Computed values

Within rev-vdW-DF2, ZnSnO2 in Pm is found to have a density of 5.880 g/cm³, a mean distance to the nearest neighbour of 2.025 Å, a lattice constant a of 3.530 Å, a lattice constant b of 3.417 Å, a lattice constant c of 5.213 Å and a β of the conventional cell of 104.0 °.
Within PET-OMat-S (machine-learned potential), Ru3Ir2Co in C2/m (+1% biaxial strain in the (100) plane) is found to have an energy relative to the unstrained cell of 5.019 meV/atom and a mean in-plane stress, positive in tension of 5.796 GPa.
ordered Sn₀.₅Ge₀.₅S in Pmn2₁, no. 31 was studied in r²SCAN+rVV10, where its calculated band gap equals 0.96 eV.
Ge₃HfF₁₀ in Pmmm, no. 47 was studied in BLYP, where its mean electron effective mass equals 0.56 electron masses.
MoReTe4 in P-6m2 was studied in rVV10, where its density of states within about 0.2 eV of the Fermi level equals 0.581 states/eV per atom, its spin polarisation near the Fermi level equals 21.95 % and its largest spin moment on one atom equals 0.404 μB.
Ti in Fm-3m was studied in r2SCAN meta-GGA, where its bulk modulus equals 113 GPa. As measured, Ti (P63/mmc) has a bulk modulus of 107.3 GPa (300 K).
HfSi₅C₆ in P3m1, no. 156 was studied in DFT (PBEsol) (remark: doubtful: the cell is unstable against strain in DFT), where its elastic constant C11 equals 404.5 GPa, its elastic constant C12 equals 112.5 GPa, its elastic constant C13 equals 79.92 GPa, its elastic constant C33 equals 469.4 GPa and its elastic constant C44 equals -2178 GPa.
the indium sulfide InS in P6₃/mmc, no. 194 (starting prototype: wurtzite) was studied in r²SCAN+D3(BJ) (remark: doubtful: it includes the strain energy of another functional's geometry), where its formation energy equals -0.47 eV per atom. Experiment gives InS (Pnnm) a formation enthalpy of -33 kcal/mol (298 K).
Sn2HfZrO6 in P4mm was studied in DFT (PBEsol), where its volume equals 14.1 Å³ per atom.
FeMn intermetallic in Pm-3m, no. 221 (at p = 10 GPa) was studied in MEAM (force field) (remark: without LO-TO splitting), where its highest zone-center phonon frequency equals 242 cm⁻¹.
Within SevenNet-l3i5+D3(BJ) (machine-learned potential), cinnabar-type HgSe in P3221 (+1% biaxial strain in the (0001) plane) is found to have a volume of 26.4 Å³ per atom. In the lab, unstrained HgSe (F-43m) shows a volume of 28.15 Å³/atom (diffraction).
Within vdW-DF2, Fe₂MnPd₃Ni₂ intermetallic in Amm2, no. 38 (remark: not the ground state) is found to have a net magnetic moment of 1.58 μB per atom.